Simulation summary

[r²SCAN] AlInGaBAs4 in Pm: a-axis lattice constant = 5.658 Å, lattice parameter b = 3.896 Å, cell parameter along the c axis = 7.834 Å, ρ = 5.019 g cm⁻³, mean nearest-neighbour distance = 2.303 Å, β angle of the conventional unit cell = 90.05 degrees
[r²SCAN] GaIn2AsSb2 in No. 156, -0.75% equibiaxial strain in (0001): a-axis lattice constant = 4.399 Å, cell parameter along the c axis = 21.85 Å, ρ = 5.604 g cm⁻³, mean nearest-neighbour distance = 2.674 Å, shortest In nearest-neighbour distance = 2.635 Å, distance from In to its farthest first-shell neighbor = 2.845 Å
[r²SCAN] PbSrNa2Cl6 in No. 146: a-axis lattice constant = 7.204 Å, cell parameter along the c axis = 19.08 Å, ρ = 3.216 g cm⁻³, mean nearest-neighbour distance = 2.787 Å
[r²SCAN] Si4GeSn3 in No. 25: a-axis lattice constant = 4.170 Å, lattice parameter b = 8.249 Å, cell parameter along the c axis = 5.930 Å, ρ = 4.405 g cm⁻³, mean nearest-neighbour distance = 2.489 Å, shortest Si nearest-neighbour distance = 2.423 Å
[r²SCAN] Rb2SeBr4 in No. 139, -1% equibiaxial strain in (110): a-axis lattice constant = 7.682 Å, cell parameter along the c axis = 9.014 Å, ρ = 3.556 g cm⁻³, mean nearest-neighbour distance = 2.875 Å, shortest Se nearest-neighbour distance = 2.619 Å, distance from Se to its farthest first-shell neighbor = 2.620 Å
[r²SCAN] scheelite-type BaWO4 in I41/a: a-axis lattice constant = 5.644 Å, cell parameter along the c axis = 12.68 Å, ρ = 6.332 g cm⁻³, mean nearest-neighbour distance = 1.944 Å, shortest W nearest-neighbour distance = 1.784 Å, distance from W to its farthest first-shell neighbor = 1.784 Å; vs lab value: a = 5.614, c = 12.715 Å (tetragonal), density = 6.35 g/cm³ (tetragonal)
[r²SCAN] CsH in No. 160: a-axis lattice constant = 4.380 Å, cell parameter along the c axis = 23.13 Å, ρ = 3.471 g cm⁻³, mean nearest-neighbour distance = 3.170 Å; vs lab value: CsH (Fm-3m): density = 3.4 g/cm³ (298 K)
[r²SCAN] VRu2 in Immm, +1.6% biaxial strain in the (100) plane: a-axis lattice constant = 2.674 Å, lattice parameter b = 3.735 Å, cell parameter along the c axis = 8.258 Å, ρ = 10.19 g cm⁻³, mean nearest-neighbour distance = 2.667 Å, shortest Ru nearest-neighbour distance = 2.667 Å
[r²SCAN] CdCsAs in No. 129: a-axis lattice constant = 4.677 Å, cell parameter along the c axis = 8.772 Å, ρ = 5.542 g cm⁻³, mean nearest-neighbour distance = 3.088 Å
[r²SCAN] Zr3Y in No. 25: a-axis lattice constant = 3.331 Å, lattice parameter b = 5.224 Å, cell parameter along the c axis = 5.825 Å, ρ = 5.939 g cm⁻³, mean nearest-neighbour distance = 3.213 Å
[r²SCAN] SnHgAg2S3Te in No. 8: a-axis lattice constant = 8.496 Å, lattice parameter b = 8.221 Å, cell parameter along the c axis = 7.389 Å, ρ = 5.910 g cm⁻³, mean nearest-neighbour distance = 2.522 Å, β angle of the conventional unit cell = 124.3 degrees
[GGA-PBEsol] Ir3Cu in No. 65, uniaxially strained by +2.4% along [100]: a-axis lattice constant = 5.441 Å, lattice parameter b = 7.555 Å, cell parameter along the c axis = 2.666 Å, ρ = 19.40 g cm⁻³, mean nearest-neighbour distance = 2.666 Å, shortest Cu nearest-neighbour distance = 2.666 Å
[r²SCAN] Pd8Zr3Hf in No. 71: a-axis lattice constant = 4.857 Å, lattice parameter b = 8.694 Å, cell parameter along the c axis = 9.709 Å, ρ = 10.56 g cm⁻³, mean nearest-neighbour distance = 2.800 Å
[GGA-PBEsol] Si5C3Ge2 in No. 119, -1.6% equibiaxial strain in (001): a-axis lattice constant = 3.278 Å, cell parameter along the c axis = 25.20 Å, ρ = 3.946 g cm⁻³, mean nearest-neighbour distance = 2.032 Å, shortest C nearest-neighbour distance = 1.920 Å, distance from C to its farthest first-shell neighbor = 1.940 Å
[HSE] CuNbO3 in C2/m: a-axis lattice constant = 9.560 Å, lattice parameter b = 8.548 Å, cell parameter along the c axis = 6.877 Å, ρ = 4.836 g cm⁻³, mean nearest-neighbour distance = 1.838 Å, β angle of the conventional unit cell = 88.11 degrees; vs lab value: a = 9.499, b = 8.439, c = 6.768 Å (powder X-ray diffraction, on the paper's own axes)
[HSE] hexagonal CdTe, uniaxially strained by +1% along [0001]: a-axis lattice constant = 4.624 Å, cell parameter along the c axis = 7.674 Å, ρ = 5.609 g cm⁻³, mean nearest-neighbour distance = 2.844 Å, shortest Te nearest-neighbour distance = 2.844 Å, distance from Te to its farthest first-shell neighbor = 2.857 Å; vs lab value: unstrained CdTe (hexagonal, P63mc): a = 4.57, c = 7.47 Å; unstrained CdTe (wurtzite, P63mc): density = 5.9 g/cm³ (300 K)
[r²SCAN] HfTl2Br2I4 in No. 12: a-axis lattice constant = 13.30 Å, lattice parameter b = 8.111 Å, cell parameter along the c axis = 8.106 Å, ρ = 6.005 g cm⁻³, mean nearest-neighbour distance = 2.904 Å, β angle of the conventional unit cell = 127.5 degrees
[r²SCAN] AlB2N3 in Imm2: a-axis lattice constant = 2.724 Å, lattice parameter b = 8.176 Å, cell parameter along the c axis = 3.914 Å, ρ = 3.452 g cm⁻³, mean nearest-neighbour distance = 1.615 Å, shortest N nearest-neighbour distance = 1.572 Å
[HSE] CdZn4STe4 in Imm2: a-axis lattice constant = 4.315 Å, lattice parameter b = 21.41 Å, cell parameter along the c axis = 6.097 Å, ρ = 5.402 g cm⁻³, mean nearest-neighbour distance = 2.557 Å, average distance between Zn and its 4 nearest neighbours = 2.621 Å
[r²SCAN] AlCdSbSe in No. 160, -2.4% equibiaxial strain in (0001): a-axis lattice constant = 4.248 Å, cell parameter along the c axis = 21.58 Å, ρ = 5.023 g cm⁻³, mean nearest-neighbour distance = 2.536 Å, shortest Se nearest-neighbour distance = 2.421 Å, distance from Se to its farthest first-shell neighbor = 2.681 Å
[HSE] Ga2Cu2Se3Te in No. 5: a-axis lattice constant = 12.66 Å, lattice parameter b = 5.743 Å, cell parameter along the c axis = 5.771 Å, ρ = 5.579 g cm⁻³, mean nearest-neighbour distance = 2.456 Å, β angle of the conventional unit cell = 116.5 degrees
[r2SCAN+D3(BJ)] MgAcGeBr in R-3m, at 1.5 GPa: a-axis lattice constant = 4.520 Å, cell parameter along the c axis = 39.71 Å, ρ = 5.727 g cm⁻³, mean nearest-neighbour distance = 2.938 Å, shortest Mg nearest-neighbour distance = 2.732 Å, distance from Mg to its farthest first-shell neighbor = 2.765 Å
[r²SCAN] Mg3N2 in No. 167, pressure: 4 GPa: a-axis lattice constant = 5.331 Å, cell parameter along the c axis = 14.07 Å, ρ = 2.904 g cm⁻³, mean nearest-neighbour distance = 2.065 Å, shortest N nearest-neighbour distance = 2.065 Å, distance from N to its farthest first-shell neighbor = 2.176 Å; vs lab value: Mg3N2 (Mn2O3 type, Ia-3) at ambient pressure: density = 2.712 g/cm³
[r²SCAN] TiZrHf2N2 in No. 38: a-axis lattice constant = 3.211 Å, lattice parameter b = 7.532 Å, cell parameter along the c axis = 7.339 Å, ρ = 9.807 g cm⁻³, mean nearest-neighbour distance = 2.166 Å, average distance between Ti and its 3 nearest neighbours = 2.102 Å